DFT results

NbTaTi₂O₈ [No. 71]
functional: PBE
largest single-site spin moment (m_max): 0.301 Bohr magnetons

NdN [Fm-3m]
functional: HSE06+D3(BJ)
largest single-site spin moment (m_max): 2.850 Bohr magnetons
expt.: ordered moment = 2.69 μB (for Nd, by neutron diffraction, on a powder)

TiZr₂HfO₈ [No. 82], Lu_Zr defect (8-fold site), 25% Lu
functional: r²SCAN
largest single-site spin moment (m_max): 0.169 Bohr magnetons

arsenic triselenide, I_Se defect (site 1 of 3) in a sheet, 16.7% I
functional: SCAN
largest single-site spin moment (m_max): 0.335 Bohr magnetons

iron(III) niobate [No. 22]
functional: PBEsol
largest single-site spin moment (m_max): 3.672 Bohr magnetons

orthorhombic vanadium pentoxide [No. 59], neutral Vac_V defect, 28-atom cell
functional: PBE+D3(BJ)
remark: doubtful
largest single-site spin moment (m_max): 0.871 Bohr magnetons

Fe₂AsPTe₆, ultrathin sheet
functional: SCAN
largest single-site spin moment (m_max): 1.726 Bohr magnetons

VTi₂HfO₈ [No. 2]
functional: PBEsol
largest single-site spin moment (m_max): 0.725 Bohr magnetons
ΔH_mix relative to Ti₃VO₈ (C2/m) and Hf₃VO₈ (C2/m): 14.28 meV/atom

Fe2TeSO8F2 [C2]
functional: PBE
remark: not the ground state
largest single-site spin moment (m_max): 4.209 Bohr magnetons

LiNbO3-type FeScO₃
functional: PBEsol
largest single-site spin moment (m_max): 3.893 Bohr magnetons
expt.: ordered moment = 3.71 μB (for Fe, roughly, at 5 K)

MoGeO₄ [No. 65], (010) face, 10.1 Å film
functional: PBE
remark: not the ground state
largest single-site spin moment (m_max): 1.226 Bohr magnetons

Al₂Co₃GeO₈ [No. 44]
functional: r²SCAN
largest single-site spin moment (m_max): 2.398 Bohr magnetons

chromium(II) bromide [No. 12], ultrathin sheet, 2 layers
functional: LDA
remark: not the ground state
largest single-site spin moment (m_max): 3.907 Bohr magnetons

CrPS4 [C2/m]
functional: LDA
largest single-site spin moment (m_max): 3.111 Bohr magnetons
expt.: ordered moment = 2.8 μB (for Cr, 3 K, neutron powder diffraction)

TiLuB₂O₆ [No. 148]
functional: PBEsol
largest single-site spin moment (m_max): 0.787 Bohr magnetons

AlV₂O₄ [No. 141]
functional: PBE
largest single-site spin moment (m_max): 1.628 Bohr magnetons